Compound	Symmetry	Case	Theory	Result	lab value
AlB2N3(100) surface	Imm2	5.5 Å film	LAK	electron affinity 2.8 eV	-
RuCoGeSi	-	(100) film, about 14 Å thick (on the ordered crystal's own axes), with Sn for the outermost Ge	GGA-PBE	work function 4.1 eV	-
Li2AlInW4O16	C2	-	GGA-PBE	formation energy -2.2 eV/atom	-
Ca2ZnN2	I4/mmm	-	GGA-PBEsol	lattice constant a 3.550 Å; lattice constant c 12.46 Å	a = 3.583, c = 12.658 Å (powder X-ray diffraction)